First-principles data

Cr$_3$C$_2$N (space group P-62m), -1.6% isotropic strain within the (0001) plane / LDA (VWN) (remark: doubtful) / theoretical E$_g$: 0.00 eV
2H-WSSe (space group P6$_3$mc), +2% isotropic strain within the (0001) plane / GW (G0W0@LDA) / theoretical E$_g$: 1.23 eV; vs observed: WSSe (P3m1): optical gap = 1.89 eV (film, 1 layer, 4 K, reflectance contrast and photoluminescence)
NdIr$_3$B$_2$ (space group P6/mmm), under uniaxial strain of -2.4% in the [11-20] direction / GGA-PBEsol / net magnetization: 0.53 μB per atom
Pd$_3$Zn$_3$SnGe (space group Pm) / GGA-PBE / D(E) averaged from about 0.2 eV below to about 0.2 eV above E$_F$: 0.279 states/eV per atom
ThCr2Si2-type YIr$_2$Si$_2$, external pressure of 3 GPa / LDA (remark: without LO-TO splitting) / highest phonon wavenumber at q = 0 (without LO–TO splitting): 522 1/cm
AgPd$_2$AuIn$_2$ (space group P3m1) / GGA-PBEsol / atomic volume: 17.1 Å³/atom
BaB2S4 (space group Cc), +2.4% biaxial strain in the (100) plane, other dimensions held / HSE06@PBE / theoretical E$_g$: 3.64 eV
In4NPAs2 (space group P-42m) / PET-MAD-S 1.6 (machine-learned potential) / bulk modulus K: 72 GPa
ordered ScGa$_{0.5}$Al$_{0.5}$S$_3$ (space group R3) / HSE06 / theoretical lowest direct band-gap energy E$_{dir}$: 2.649 eV
palladium (space group Fm-3m) / GGA-PBE / atomic volume: 15.3 Å³/atom; vs observed: volume = 14.75 Å³/atom (diffraction)
Sn3Si5 (space group P-43m) / GGA-PBEsol / crystallographic density D$_x$: 4.121 g/cc / nearest-neighbor distance averaged over all atoms: 2.468 Å / unit cell dimension a: 5.849 Å / avg. NN distance at the Sn site (4 neighbors): 2.580 Å
LiH2OCl (space group Cmcm), -0.75% biaxial strain in the (100) plane / GGA-PBE / average electron effective mass: 0.47 m0